DFT results

## monoclinic ScBi₃Se₄Te₂ (Cm)
DFT-LDA results
remark: doubtful: it includes the strain energy of another functional's geometry
formation energy: -0.57 eV/atom

## La2IrGaSb (P4/mmm)
hybrid DFT (HSE06) results
density of states within about 0.2 eV of the Fermi level: 0.456 states/eV per atom

## Ga2AlInAs3Sb (Cm)
AK13 results
hole mass (harmonic mean over directions): 0.181 m_e

## cubic NaAgSe (F4̄3m)
PET-OMat-S (machine-learned potential) results
bulk modulus: 37 GPa

## orthorhombic HfRh (Cmcm)
PBEsol+DMFT results
calculated band gap: 0.00 eV
measured: HfRh (phase not stated): band gap = 0 eV (a metal, no gap)

## rhombohedral SrPb₃S₄ (R3̄m), uniaxial strain ∥ [11̄00]: +1%
DFT (PBEsol) results
calculated smallest direct gap: 0.759 eV

## rhombohedral YCuSeTe (R3̄m), cell parameters taken from LaCuSeTe
DFT (PBEsol) results
mean distance to the nearest neighbour: 2.666 Å
mean distance from the Y site to its 10 nearest neighbours: 3.108 Å

## orthorhombic TiNi (Pmma), cell parameters taken from TiPd
DFT (PBEsol) results
remark: without LO-TO splitting
highest zone-center phonon frequency: 190 cm-1

## tetragonal BaHgF₄ (P4/mmm)
DFT-LDA results
mean electron effective mass: 0.48 m_e

## trigonal ZnNbF₆ (P312), (0001) biaxial strain, ε = +1.6%
DFT (r2SCAN) results
density of states within about 0.2 eV of the Fermi level: 1.641 states/eV per atom
energy relative to the unstrained cell: 1.643 meV/atom
mean in-plane stress, positive in tension: 1.035 GPa

## cubic AgSnSb (F4̄3m), uniaxial strain ∥ [001]: +2.25%
HISS+SOC results
calculated band gap: 0.00 eV

## wurtzstannite Cu₂ZnSiSe₄
DFT (PBEsol) results
formation energy: -0.38 eV/atom

## cubic SiCl₄ (I4̄3m)
HSE06+D3 results
remark: doubtful: two programs disagree under rev-vdW-DF2
volume: 36.6 Å³/atom

## SrAgAsO4 (Cmcm)
hybrid DFT (HSE06) results
lowest optical phonon at the zone centre (negative if imaginary): 36.60 cm⁻¹

## rhombohedral ordered Ga₀.₈Al₀.₂P₀.₆As₀.₄ (R3m), (101̄0)-plane biaxial strain: +3%, cell clamped out of plane
DFT (r2SCAN) results
remark: without LO-TO splitting
highest zone-center phonon frequency: 403 cm-1

## Mo4Pt3Cu (Cmm2), on the lattice of Mo4Pt3Ag
DFT (PBEsol) results
density of states within about 0.2 eV of the Fermi level: 0.666 states/eV per atom

## trigonal Cd₅Cu (P3̄m1), cell parameters taken from Ag₅Cu
LDA (VWN) results
density of states within about 0.2 eV of the Fermi level: 0.264 states/eV per atom

## orthorhombic NbB₄ (Immm)
DFT (PBEsol) results
density of states within about 0.2 eV of the Fermi level: 0.284 states/eV per atom
shear modulus (Hill average): 202.4 GPa
Young's modulus (Hill average): 480.4 GPa
Poisson's ratio (Hill average): 0.187
longitudinal speed of sound in a polycrystal: 10.21 km/s
transverse speed of sound in a polycrystal: 6.335 km/s

## CdAs2 (I4122), -4.5% biaxial strain in the (110) plane, other dimensions held
optPBE-vdW results
remark: without LO-TO splitting
highest zone-center phonon frequency: 252 cm-1

## BiSbO4 (Cm)
DFT (PBEsol) results
static dielectric constant: 17.9
measured: BiSbO4 (C2/c): static permittivity = 20.1 (powder, dielectric measurement at 1 MHz)

## tetragonal ordered BeS₀.₅Se₀.₅ (I4̄2d)
DFT (r2SCAN) results
hole mass (harmonic mean over directions): 0.570 m_e
shear modulus (Hill average): 62.46 GPa
Young's modulus (Hill average): 151.7 GPa
elastic constant C11: 148.5 GPa
elastic constant C12: 58.38 GPa

## tetragonal Na₄GaI₅ (I4/m)
DFT (r2SCAN) results
lowest optical phonon at the zone centre (negative if imaginary): 32.73 cm⁻¹
mean electronic relative permittivity: 3.895
long-wavelength refractive index (mean over directions): 1.974
birefringence (extraordinary less ordinary index): 0.111

## monoclinic K₂CdSiS₄ (C2)
DFT (PBEsol) results
remark: doubtful: it relaxed to a cell whose proportions differ from the given one's by over 8%
static dielectric constant: 11.4

## rhombohedral ordered NiSe₀.₂₅Te₀.₇₅ (R3m)
PET-OMat-S (machine-learned potential) results
volume: 21.9 Å³/atom